Benchmark for 2H-ScCuO2 (P63/mmc)

### Lattice constant c
| source | value | notes |
|---|---|---|
| LDA | 11.2 Å | calculated |
| HSE06 | 11.4 Å | calculated |
| PBEsol | 11.32 Å | calculated |
| r2SCAN | 11.39 Å | calculated |
| PBE | 11.46 Å | calculated |
| measured | 11.413 Å | - |
| measured | 11.407 Å | 100 K, diffraction |

### Volume
| source | value | notes |
|---|---|---|
| PET-OMAD-S (machine-learned potential) | 12.55 Å³/atom | calculated |
| MACE-MPA-0 (machine-learned potential) | 13.06 Å³/atom | calculated |
| SevenNet-l3i5+D3(BJ) (machine-learned potential) | 12.7 Å³/atom | calculated |
| r2SCANh | 12.68 Å³/atom | calculated |
| LDA | 12.19 Å³/atom | calculated |
| PBE | 13.06 Å³/atom | calculated |
| r2SCAN+U | 12.75 Å³/atom | calculated |
| PBEsol+U | 12.61 Å³/atom | calculated |
| r2SCAN+U+rVV10 | 12.64 Å³/atom | calculated |
| PBEsol | 12.58 Å³/atom | calculated |
| HSE06 | 12.78 Å³/atom | calculated |
| WC | 12.58 Å³/atom | calculated |
| SevenNet-0 (machine-learned potential) | 13.05 Å³/atom | calculated |
| r2SCAN | 12.71 Å³/atom | calculated |
| measured | 12.78 Å³/atom | 11 K, diffraction |

### Lattice constant a
| source | value | notes |
|---|---|---|
| PBEsol | 3.203 Å | calculated |
| HSE06 | 3.229 Å | calculated |
| r2SCAN | 3.225 Å | calculated |
| PBE | 3.249 Å | calculated |
| LDA | 3.165 Å | calculated |
| measured | 3.215 Å | 290 K, diffraction |